Computed values

According to PBE+D3, Cd1 O1 (F4̄3m, cubic) has an E_f of -1.07 eV atom⁻¹. In the lab, Cd1 O1 (fcc, Fm-3m) shows a formation enthalpy of -258.2 kJ/mol (298 K).

At the GGA-PBEsol level, the (112̄0) facet of Co1 Ni1 Si4 (R3̄m, rhombohedral) (5.7 Å thick layer) shows a work function φ of 4.94 eV.

At the HSE06@PBE level, a 2D slab of ordered GaTe₀.₅Se₀.₅ (remark: doubtful) shows an electron affinity (EA) of 3.79 eV.

At the GGA-PBE level, the (010) facet of ordered Hf₀.₅Zr₀.₅O₂ (Pc, monoclinic) (15.1 Å thick layer) (remark: doubtful: it includes the strain energy of another functional's geometry) shows a specific surface energy of 1.74 J/m².

At the r2SCAN+rVV10 level, the point defect Ni_Ir in Al2 Ir1 Rh1 Ru2 Ti2 (I4mm, tetragonal) (1 in every 4 substituted) shows an electronic DOS in a window of about ±0.4 eV centered on the Fermi energy of 0.304 states/eV per atom.

At the GGA-PBEsol level, the (110) facet of Au1 Cu1 Ti2 (P4mm, tetragonal) (4.5 Å thick layer) shows a mean distance to the closest neighbouring atom of 2.540 Å, a vertical distance between the film's topmost and bottommost nuclei of 2.383 Å and a shortest interatomic distance d_min of 2.472 Å.

At the r2SCAN+rVV10 level, a (001) slab of Fe3 Ni2 (~13 Å slab cut parallel to {100} of the tetragonal parent structure, with Co occupying the outermost Ni sites) shows a magnetic moment per atom of 2.15 μ_B/atom.

At the r²SCAN level, the point defect As_Te in rock-salt PbTe (Fm3̄m, cubic) (1 in every 16 substituted) shows a unit cell dimension a of 6.494 Å, an average bond length at the dopant site (6 nearest neighbors) of 3.051 Å and a relative variation of the volume per atom of -1.986 %.

At the GGA-PBE level, the (110) facet of Pt1 Zn1 Zr2 (P4mm, tetragonal) (4.7 Å thick layer) shows an electronic DOS in a window of about ±0.2 eV centered on the Fermi energy of 0.868 states/eV per atom.

At the MACE-MPA-0 (machine-learned potential) level, L10 PdPt shows a Debye temperature ΘD from the average sound velocity of 257.7 K.

According to GGA-PBE, the neutral point defect V_Al in zinc-blende AlP (F4̄3m, cubic) (54-atom host supercell) (remark: doubtful: the moment doesn't fit the electron count, so bands are partly filled on this k-mesh) has a net spin magnetic moment per cell of 1.25 μB and a maximum site-projected spin moment of 0.129 μB.

At the LAK level, the neutral point defect V_Te (6-fold site) in Bi2 Te3 (R3̄m, rhombohedral) ((0001)-oriented, in-plane biaxial strain of -2.25%, supercell size 35 atoms) shows a calculated E_LUMO − E_HOMO of 0.000 eV.

At the r²SCAN level, the (100) surface of Sc2AlN3 (C2/m) (9.2 Å film) (remark: doubtful: it includes the strain energy of another functional's geometry) shows a specific surface energy of 3.08 J/m².

According to PET-OMAD-S (machine-learned potential), Au1 Cu2 Sc3 Si3 (Amm2, orthorhombic) has an isotropic aggregate VS of 3.424 km/s and a Debye temperature ΘD from the average sound velocity of 451.3 K.

At the PBE0@PBE level, the (010) surface of InGaN2 (Pmc21) (5.8 Å film) shows an electron affinity (EA) of 3.85 eV.

According to DFT-LDA, the (11-20) surface of CdMgS2 (P3m1) (4.1 Å film) (remark: doubtful: it includes the strain energy of another functional's geometry) has a specific surface energy of 0.60 J/m².

At the GGA-PBEsol level, ordered Sr₂Hg₀.₅Cd₀.₅Ge (R3̄m, rhombohedral) shows a unit cell dimension a of 5.455 Å and a unit cell dimension c of 26.74 Å.

At the HSE level, C2 Si1 Ti1 (R3m, rhombohedral) (-1% biaxial strain in the (0001) plane, indexed on the ordered cell) shows a calculated largest eigenvalue gap in the neighborhood of the Fermi level of 2.152 eV and a calculated E_LUMO − E_HOMO of 2.152 eV.

At the SevenNet-l3i5+D3(BJ) (machine-learned potential) level, MgO (F-43m) shows an average volume per atom of 12.0 Å^3/atom. As measured, MgO (Fm-3m) has a volume of 9.35 Å³/atom (300 K, diffraction).

According to GGA-PBEsol, Zr3CN2 (P-3m1) has an electronic DOS in a window of about ±0.4 eV centered on the Fermi energy of 0.303 states/eV per atom.

At the PET-MAD-S 1.6+D3(BJ) (machine-learned potential) level, the (100) facet of ordered Mg₀.₅Zn₀.₅F₂ (Cmmm, orthorhombic) (13.4 Å thick layer) shows a specific surface energy of 0.75 J/m².

At the PW91 level, TiW2 (P-3m1) shows an electronic DOS in a window of about ±0.2 eV centered on the Fermi energy of 1.062 states/eV per atom and a ⟨vF⟩ of 3.848 10⁵ m/s.

At the GGA-PBE level, the point defect Ru_In (next to 3 As and 1 P) in CuPt-ordered InP₀.₅As₀.₅ (1 in every 14 substituted) shows a calculated largest eigenvalue gap in the neighborhood of the Fermi level of 0.317 eV and a calculated E_LUMO − E_HOMO of 0.000 eV.

At the HSE level, ordered CdSe₀.₅Te₀.₅ (P4̄m2, tetragonal) shows a calculated largest eigenvalue gap in the neighborhood of the Fermi level of 1.296 eV and a calculated E_LUMO − E_HOMO of 1.296 eV.